Compound  Symmetry  System  Theory  Remark  Result  measured
InGa2As2Sb  No. 156  neutral Sb antisite on the In site, 24-atom cell  PBEsol  -  density of states within about 0.4 eV of the Fermi level 0.173 states/eV per atom  -
InGa2P3  No. 119  neutral In vacancy, 30-atom cell, from the pure elements  LDA  doubtful: it includes the strain energy of another functional's geometry  defect formation energy 3.89 eV  -
Ba2YScSe5  No. 36  -  HSE06  -  theoretical band gap 2.36 eV  -
InGa2Al3As6  No. 6  Si substituting for Ga (site 1 of 2), 1 in 4  PBEsol  doubtful  substitution energy 1.28 eV  -
HfZr  P-6m2  (11-20) surface, 6.3 Å film  PBEsol  -  surface energy 1.94 J/m2  -
Ti3HfCN3(11-20) surface  No. 160  7.7 Å film  PBE  -  work function 3.19 eV  -
HfTaNbC3  No. 44  N substituting for C (site 2 of 3), 6.67% N  PBEsol  -  density of states within about 0.4 eV of the Fermi level 0.285 states/eV per atom  -
gamma′-Ni3Al  Pm-3m  (111) surface, 8.1 Å film  r²SCAN  -  net moment 0.29 μB/atom  -
Pr2SnGe2  P4/mbm  -  r²SCAN  -  volume 25.6 Å³/atom  -
Hf3VN4  No. 166  Zr substituting for Hf (site 1 of 2), 16.7% Zr  PBEsol  -  lattice constant a 3.135 Å; lattice constant c 30.15 Å; mean distance from the doped site to its 6 nearest neighbours 2.250 Å; change in volume per atom 0.523 %  -
Y2ScAl2InN6  No. 12  -  r²SCAN  -  mean distance from Sc to its 6 nearest neighbours 2.242 Å; mean distance from Al to its 6 nearest neighbours 2.178 Å  -
SiSSe  P3m1  sheet, 1 layer  LDA  doubtful  hole mass (harmonic mean over directions) 0.383 m_e  -
MgCuF3  Pm-3m  -  PBEsol  -  density of states within about 0.4 eV of the Fermi level 2.087 states/eV per atom  -
Ba2P(10-11) surface  No. 166  3.9 Å film  MS2  -  density of states within about 0.2 eV of the Fermi level 0.725 states/eV per atom  -
Ta3TiC4  Pmmm  neutral Ta vacancy (site 1 of 2), 32-atom cell, from the pure elements  PET-OMat-S (machine-learned potential)  -  defect formation energy 4.31 eV  -
NbTi3C4  No. 47  N substituting for C (site 3 of 3), 1 in 16  PBEsol  -  density of states within about 0.4 eV of the Fermi level 0.275 states/eV per atom  -
alpha-NaFeO2-type SrHfN2(11-20) surface  No. 166  4.9 Å film  HSE06@PBE  -  theoretical smallest direct gap 1.170 eV  -
Ge7Si  No. 156  Mn substituting for Si, 1 in 4  PET-OMat-S (machine-learned potential)  -  substitution energy 1.58 eV  -
MgZr  No. 166  -  r²SCAN  -  volume 22.4 Å³/atom  -
β-Y2Si2O7  C2/m  -  PBEsol  -  highest zone-centre vibration of the computed cell 1067 cm⁻¹  -
TaWC  No. 156  neutral Ta antisite on the W site, 27-atom cell, from the pure elements  PBEsol  -  defect formation energy -0.85 eV  -
Al2NP(11-20) surface  No. 156  3.5 Å film  HSEsol  -  ionization energy 6.38 eV  -
Ga3PAsSb  No. 156  Sn substituting for Ga (next to 1 As and 3 P), 1 in 12  revPBE  doubtful  net spin moment of the cell 0.216 μB; largest spin moment on one atom 0.021 μB  -
Si5C3  P-43m  -  Tersoff (force field)  -  volume 12.5 Å³/atom  -
PbCl2-type calcium difluoride  -  Ag substituting for Ca, 1 in 8  PBE  -  net spin moment of the cell 1 μB; largest spin moment on one atom 0.545 μB  -
CoNi2Cu  P4mm  (110) surface, 7.1 Å film  PBE  -  net moment 0.73 μB/atom  -
Na2PtH4  No. 139  -  PBEsol  -  lattice constant a 5.189 Å; lattice constant c 6.646 Å; density 4.548 g/cm³; mean distance to the nearest neighbour 1.887 Å; mean distance from Na to its 8 nearest neighbours 2.482 Å  a = 5.274, c = 6.788 Å (powder diffraction)
HfCo2  No. 227  -  PBEsol  doubtful  spin polarisation near the Fermi level -4.72 %; largest spin moment on one atom 0.104 μB  -
MgZnO2  R-3m  (10-10) surface, 5.2 Å film  PBE0@PBE  -  ionization energy 5.82 eV  -
BiP (bismuth monophosphide)  No. 160  (11-20) face, 12.2 Å film  PBE+D3(BJ)  -  ionization energy 4.28 eV  -
AlTaO4 (aluminum orthotantalate)  No. 12  (001) face, 18.6 Å film  TPSS  -  ionization energy 6.86 eV  -
Ba2SnPbS4  No. 4  -  PET-OMat-S (machine-learned potential)  -  shear modulus (Hill average) 13.54 GPa; Young's modulus (Hill average) 34.40 GPa; highest zone-centre vibration of the computed cell 252.0 cm⁻¹; energy of mixing from BaSnS2 and BaPbS2 in the P21/c structure 1.575 meV/atom; Poisson's ratio (Hill average) 0.271; longitudinal speed of sound in a polycrystal 2.997 km/s  -